r2SCAN+D4 gives Y2BiO2 (space group I4/mmm) a volume of 20.0 Å³ per atom.
r²SCAN predicts that orthorhombic Ta₆Li₅Se₁₂ (space group Pnnm) has a shear modulus of 48 GPa and a Young's modulus of 117 GPa.
r²SCAN gives tetragonal VLi₃O₄ (space group I-42m) a density of 2.69 g/cm³, an energy above competing phases of 17 meV/atom and a cohesive energy of 5.13 eV/atom.
r²SCAN gives the (10-110) surface of Y2Hf3CN4 (space group R-3m) (remark: on (1 0 −1 10), N next to Y, H to N and Y) a barrier to splitting adsorbed NH3 in r2SCAN of 0.50 eV and a transition-state energy for splitting NH3 in r2SCAN of -0.25 eV.
r²SCAN gives TaMo5N9 (space group Cm) a density of 7.87 g/cm³, an energy above competing phases of 9 meV/atom, a cohesive energy of 5.92 eV/atom and a states at Fermi level of 0.14 per eV per atom.
r²SCAN predicts that Ti3Si2 (space group P6322) has a formation energy of -0.76 eV per atom.
r²SCAN predicts that rhombohedral Al₁₇O₂₈As (space group R3) has a volume of 9.4 Å³ per atom.
Measurements on HfCuCsSe3 (Cmcm) find a band gap of 1.2 eV (powder, diffuse reflectance). HSE06 gives monoclinic HfCuCsSe₃ (space group P2₁/m) a computed least direct gap of 1.17 eV and a computed band gap with spin-orbit coupling of 1.10 eV.
Experimentally, VKO3 (Pbcm) has a band gap of 3.1 eV (powder, 295 K, diffuse reflectance). HSE06 gives orthorhombic VKO₃ (space group Pbcm) a computed least direct gap of 4.65 eV.
In experiments on MoTe2 (P63/mmc), the density is 7.7 g/cm³ (hexagonal, 298 K). r2SCAN+D4 predicts that 2H-MoTe2 (space group P63/mmc) has a density of 7.51 g/cm³ and an energy above competing phases of -79 meV/atom.
r²SCAN gives triclinic H₃P₇O₉ (space group P-1) a formation energy of -1.44 eV per atom.
r²SCAN gives a (110)-oriented tetragonal Pd₄Sb surface (space group I4/m) a surface energy of 1.30 J/m².
As measured, EuB2O4 (Pbcn) has a density of 4.61 g/cm³. r²SCAN predicts that alpha-EuB₂O₄ has a density of 4.62 g/cm³, an energy above competing phases of 11 meV/atom and a cohesive energy of 6.57 eV/atom.
r2SCAN+rVV10 gives monoclinic VCuTl₂Se₄ (space group C2/c) a density of 6.75 g/cm³ and a cohesive energy of 3.67 eV/atom.
Experimentally, V2MgO6 (C2/m) has a volume of 11.28 Å³/atom (diffraction). r2SCAN+U gives brannerite-type V₂MgO₆ (space group C2/m) a volume of 11.2 Å³ per atom.
r²SCAN gives a (011)-oriented orthorhombic AlZn₃CuPt₉Ni₂ surface (space group Pmmm) a surface energy of 1.61 J/m².
r²SCAN gives tetragonal Pd₃Co₂Fe (space group P4/mmm) (remark: the magnetic order is undecided) a largest atomic moment of 3.07 μB, a magnetisation of 1.15 T, a size of the spin polarisation at Fermi level of 66 % and a lead of parallel spins over the best other order of 3 meV per magnetic atom.
r2SCAN+rVV10 gives tetragonal ScI (space group P4/nmm) a density of 4.96 g/cm³ and a cohesive energy of 3.72 eV/atom.
r2SCAN+rVV10 predicts that monoclinic InCd₃Cu₈GdGe₃Te₄Se₁₂ (space group Pm) (remark: the magnetic order is undecided) has a net magnetic moment of 0.22 μB per atom.
r2SCANh gives cubic PdBaSe (space group P2₁3) a computed band gap of 1.25 eV.
r²SCAN predicts that orthorhombic NiCo₂Sc₂Si (space group Cmcm) has a largest atomic moment of 1.25 μB, a magnetisation of 0.00 T, a size of the spin polarisation at Fermi level of 0.00 % and a lead of parallel spins over the best other order of -10 meV per magnetic atom.
HSE06 gives TlIn3Ge4O14 (space group R-3m) a computed least direct gap of 2.55 eV and a computed band gap with spin-orbit coupling of 2.48 eV.
r²SCAN predicts that Sc4ZrN5 (space group Cmmm) has a computed band gap of 0.00 eV.
r²SCAN gives a (010)-oriented monoclinic Ti₃Al₃La₅O₁₈ surface (space group C2/m) a surface energy of 1.49 J/m².